NbMo₂CrC₂ (#156), Zr_Nb, 1 in 4; DFT (PBEsol) (remark: doubtful: the average over energy may be far from the value at the Fermi level itself, and can even change the other way); density of states within about 0.4 eV of the Fermi level: 0.582 states/eV per atom
WMo5N3 (P3m1), neutral N vacancy (site 1 of 3), 36-atom cell, from the pure elements; DFT (PBEsol); formation energy: 1.6 eV
TaNi₃ (#223), Cu_Ni, 1 in 24; DFT (PBEsol); density of states within about 0.4 eV of the Fermi level: 0.831 states/eV per atom
ScFeSi, slab cut parallel to the (100) plane, about 10 Å thick (on the ordered crystal's own axes); DFT (PBEsol); net magnetic moment: 0.2 μB per atom
CoCu₂ (#187); hybrid DFT (HSE06); density of states within about 0.2 eV of the Fermi level: 0.277 states/eV per atom; spin polarisation near the Fermi level: -14.84 %; largest spin moment on one atom: 2.086 μB
PdAu₄In₂ (#65), neutral V_Au (site 1 of 2), 28-atom cell; DFT (r2SCAN); mean outward shift of the defect site's first shell of neighbours: -0.059 Å; largest shift of a host atom: 0.091 Å
tetragonal zircon BiVO₄ (#141); hybrid DFT (HSE06); volume: 14 Å³ per atom [experimental value: volume = 14.63 Å³/atom (diffraction)]
ZrRuCoGa (F-43m), (110) surface, 6.5 Å film; hybrid DFT (HSE06); work function: 4.0 eV
LaBi₃, slab cut parallel to the (100) plane, about 9 Å thick ({110} on the underlying tetragonal axes); DFT (PBEsol); work function: 3.6 eV
HfPtPd₂ (#123); DFT (r2SCAN); density of states within about 0.4 eV of the Fermi level: 0.316 states/eV per atom
β-Y2Si2O7 (C2/m), Cd substituting for Si, 1 in 6; DFT (r2SCAN); net spin moment of the cell: 2 μB; largest spin moment on one atom: 0.745 μB
Ti₃MoIr₂ (#65), (100) facet, 6.5 Å film; DFT (r2SCAN); surface energy: 2.6 J/m²
CrCu₇ (#225), neutral Cu_Cr, 32-atom cell; DFT (PBEsol); density of states within about 0.4 eV of the Fermi level: 0.386 states/eV per atom; spin polarisation near the Fermi level: 0.88 %; net spin moment of the cell: 11.71 μB; largest spin moment on one atom: 3.191 μB
IrAl3 (P63/mmc), (0001) surface, 3.9 Å film; DFT (PBEsol); density of states within about 0.2 eV of the Fermi level: 1.525 states/eV per atom
Sr₂Ca₂Zn₃ (#166), (0001) facet, 8.8 Å film; hybrid DFT (HSE06); theoretical band gap: 0.0 eV
ScHfIrCu (#216), (110) facet, 11.4 Å film; rev-vdW-DF2; theoretical band gap: 0.0 eV